First-principles data

formula	space group	case	theory	remark	result	experiment
BaTb2CoO5	Immm	-	r2SCAN	4f moments left out	net spin moment 0.00 μB per atom	-
NaRaF3	P4/mbm	-	r2SCAN	-	ε_∞ 2.38	-
TcMnAs	P-62m	-	r2SCAN	-	spin polarisation P of the electric current 10 %; minimum plasma energy ħω_p over all directions 1.68 eV; maximum plasma frequency over all directions 2.85 eV; product of bulk resistivity and electron mean free path 27.0 10⁻¹⁶ Ω m²; (ρλ)_min (best transport axis) 16.0 10⁻¹⁶ Ω m²; highest ρλ among the transport axes 41.0 10⁻¹⁶ Ω m²	-
orthorhombic Ge2SCl2	Cmcm, no. 63	start: r²SCAN	GW (G0W0@r2SCAN)	-	calculated E_gap 1.70 eV	-
tetragonal Ga2CsSbSe2	P-4m2, no. 115	-	HSE06	-	calculated direct gap E_g^dir 0.88 eV	-
hexagonal Hg3Li5	P6_3/mcm, no. 193	-	PBEsol	-	mass per unit volume 7.21 g cm⁻³; density of states at the Fermi level 0.40 per eV per atom	-
trigonal Na3F5	P-3m1, no. 164	-	r2SCAN	-	net spin moment 0.00 μB per atom	-
LiCoAs	F-43m	-	r2SCAN	-	highest magnetic moment on any atom 2.09 Bohr magnetons; saturation magnetisation μ_0M_s 0.00 T; min(E_non-FM) − E_FM -129 meV per magnetic atom	-
orthorhombic SnSr4Te5	Imm2, no. 44	gap: HSE06, wavelength: 589, thickness: 500	an independent-particle absorption spectrum with spin-orbit coupling (r2SCAN, with HSE06's shift)	-	calculated blueshift of the optical absorption onset from the electronic band gap, spin–orbit effects included 0.05 eV; n(589 nm) with SOC 3.34; optical birefringence at λ = 589 nm with spin-orbit interaction 0.767	-
tetragonal TaO2	I4_1/amd, no. 141	-	r2SCAN	-	net spin moment 0.00 μB per atom	-
PtGeS3	Pmma	-	HSE06+D3	-	calculated E_gap 1.56 eV	-
rhombohedral ScI3	R-3, no. 148	-	r2SCAN+rVV10	-	highest Γ-point phonon frequency without LO–TO splitting 256 cm-1; Raman shift of the strongest line from 120 to 400 cm⁻¹ 123 cm-1; Raman scattering efficiency of the strongest peak in the 120–400 cm⁻¹ range 1187.3 10⁻⁹ per cm and steradian; differential Raman cross-section per unit volume summed over all non-LO lines between 120 and 400 cm⁻¹ 1404.6 10⁻⁹ per cm and steradian; peak area of the strongest Raman mode in the 120–400 cm⁻¹ region normalized to the area of the entire spectrum 54 %	-
monoclinic Zn3LiBO5	P2_1, no. 4	-	r2SCAN	-	calculated E_gap 2.58 eV	-
orthorhombic CdIBr	Pmc2_1, no. 26	-	r2SCAN with spin-orbit coupling	-	α_R (CBM, r2SCAN) 0.42 eV Å; fraction of the CBM spin texture along a single axis (r2SCAN) 74 %; overall weight of one spin axis in the CB-edge spin texture with the r2SCAN meta-GGA 74 %; valley splitting at the valence band maximum (r2SCAN) 0.000 meV	-
tetragonal Ga2Ca4N3H	P4mm, no. 99	-	r2SCAN+rVV10, from the optical spectrum	-	conduction-electron plasma energy 3.58 eV	-
trigonal BiF	P-3m1, no. 164	-	a learned potential, harmonic, on a structure that the potential relaxed and DFT didn't	-	frequency of the softest zone-centre optic mode with a machine-learning interatomic potential (negative when imaginary) -99 cm-1; maximum phonon frequency at Γ from a machine-learned interatomic potential (no NAC) 450 cm-1; minimum phonon frequency over cell-doubling q-points with a machine-learned interatomic potential (negative values denote imaginary frequencies) -99 cm-1; frequency of the most unstable phonon mode with a machine-learned interatomic potential (negative, or 0 if all modes are stable) -99 cm-1; upper limit of the phonon spectrum predicted by an ML potential 458 cm-1	-
BaBiI	I4/mmm	-	r2SCAN+rVV10	-	formation energy from the elements -1.50 eV/atom	-
Na2H(OH)	Cm	-	r2SCAN	-	formation energy from the elements -0.97 eV/atom	-
MgZrN2	I41/amd	-	an optimally tuned hybrid (PBE-based)	-	tuned amount of Fock exchange in the short range 16.6 %; Wannier spread Ω of the orbital used for tuning 1.98 Å²	-
trigonal Sn2ZrO6	P-31m, no. 162	-	r2SCAN+rVV10	-	net spin moment 0.00 μB per atom	-
TiReSi4	Cmmm	-	r2SCAN	-	highest Γ-point phonon frequency without LO–TO splitting 411 cm-1; min. optical phonon freq. 187 cm-1; root-mean-square vibrational frequency 291 cm-1	-
tetragonal CuAg4I4Br	I4, no. 79	-	r2SCAN+rVV10	-	net spin moment 0.00 μB per atom	-
delta-YH2	Fm-3m, no. 225	-	r2SCAN+rVV10	-	V/N 11.6 A^3/atom	volume = 11.71 Å³/atom (diffraction)
hexagonal LiBC	P6_3/mmc, no. 194	-	r2SCAN	-	mass per unit volume 2.17 g cm⁻³; decomposition energy ΔE_d (compound minus competing phases) -87 meV atom⁻¹; cohesive energy 5.58 eV/atom	-